Calculated properties

- SnCuIn2 (Fm-3m), at 4 gigapascals: rSCAN (remark: doubtful) Fermi-surface average of vF 8.710 10⁵ m/s
- IrCu3 (C2/m): vdW-DF-C09 electronic DOS in a window of about ±0.2 eV centered on the Fermi energy 0.663 states/eV per atom, Fermi-surface average of vF 4.002 10⁵ m/s
- Ge9Sn (I-4): HSE06 theoretical direct gap Eg,dir 0.557 eV; vs measured: Ge0.9Sn0.1 (alloy, Fd-3m): smallest direct gap = 0.53 eV (film, 59 nm, 82 K, photovoltage spectroscopy)
- AlIn6Sb7 (R3m), +0.75% uniaxial deformation along [1-100]: PBEsol V/N 34.0 Å^3/atom
- Ti5Hf (Amm2): PET-OMat-S (machine-learned potential) ΔHf 0.03 eV atom⁻¹
- ZnCu2GeS4 (P-42m): PET-OMAD-S (machine-learned potential) V/N 18.2 Å^3/atom
- Ga2Ti3Zr3 (P-6m2), in the unit cell of Zr3Ti3Sn2: r2SCAN (remark: doubtful: the average over energy may be far from the value at the Fermi level itself, and can even change the other way) electronic DOS in a window of about ±0.2 eV centered on the Fermi energy 0.806 states/eV per atom
- Zn3Co4Mg (P4/mmm): TM magnetization M 0.73 μB/atom
- Cu2CdGeTe4 (I-42m), +1.5% shear strain between [110] and [001]: N12 E_strain 0.533 meV per atom, shear stress τ 0.414 GPa
- AlCuMg2 (P6_3/mmc): SevenNet-l3i5 (machine-learned potential) Hill-averaged shear modulus GH 23.11 GPa, VRH Young's modulus 62.04 GPa, elastic tensor component C11 102.7 GPa, elastic tensor component C12 64.07 GPa, elastic tensor component C13 40.35 GPa, elastic tensor component C33 99.38 GPa
- PtCo4Ti5 (P4/mmm): BLYP magnetization M 0.27 μB/atom
- Cu2AgScF8 (I-4): HSE06 theoretical Eg 2.92 eV
- BiIn4Te3 (I4/mmm): LDA electronic DOS in a window of about ±0.2 eV centered on the Fermi energy 0.374 states/eV per atom
- GaAg5Mn2 (Pbam): PBEsol (remark: not the ground state) electronic DOS in a window of about ±0.4 eV centered on the Fermi energy 0.606 states/eV per atom, electron spin polarization in an energy window around EF -55.66 %, Hill-averaged shear modulus GH 32.13 GPa, VRH Young's modulus 87.83 GPa, max. atomic spin moment ms 3.927 μ_B, ν (Hill average) 0.367
- V2MgO5 (Cmcm), sheared by +3.38% between the [001] and [100] axes: B3PW91 magnetization M 0.25 μB/atom
- Pb4SrSe4S (Immm), -3% equibiaxial strain in (100): AM05 theoretical Eg 0.64 eV
- Li4UO5 (I4/m), +1.5% biaxial strain in the (001) plane: HSE06 theoretical direct gap Eg,dir 4.213 eV, E_strain 1.864 meV per atom, average in-plane stress (tensile positive) 1.949 GPa
- SnPb2HgS4 (C2/m): r2SCAN (remark: doubtful: the gap is so narrow that the bands may be inverted) conduction-band effective mass 0.25 m0
- TlScK2Cl6 (R3), ordered R3 structure with 80% unlike-atom pairs: HSE06 E − E(R3 order, 100% unlike pairs) -2.173 meV per atom
- HfW3N4 (C2/m): PET-MAD-S 1.6 (machine-learned potential) Hill-averaged shear modulus GH 191.1 GPa, VRH Young's modulus 475.2 GPa, ν (Hill average) 0.243, vL (polycrystal) 6.016 km/s, transverse elastic wave velocity in the polycrystal 3.504 km/s, ΘD (elastic) 528.8 K
- Ba2BiTaO6 (C2/m), +1.5% biaxial strain in the (010) plane: PBEsol (remark: doubtful) reciprocal of the direction-averaged inverse hole effective mass 0.436 m0
- Ti7Cu2Co5 (P4/mmm), in the unit cell of Co5Cu2Al7: r2SCAN electronic DOS in a window of about ±0.4 eV centered on the Fermi energy 1.064 states/eV per atom
- HfZrSn2As2 (P4mm): HSE06 electronic DOS in a window of about ±0.2 eV centered on the Fermi energy 0.358 states/eV per atom
- PtBa4 (Pm-3m), +1.5% (001) biaxial strain, out-of-plane dimension fixed: r2SCAN+rVV10 electronic DOS in a window of about ±0.2 eV centered on the Fermi energy 0.750 states/eV per atom, E_strain 3.101 meV per atom, average in-plane stress (tensile positive) 0.624 GPa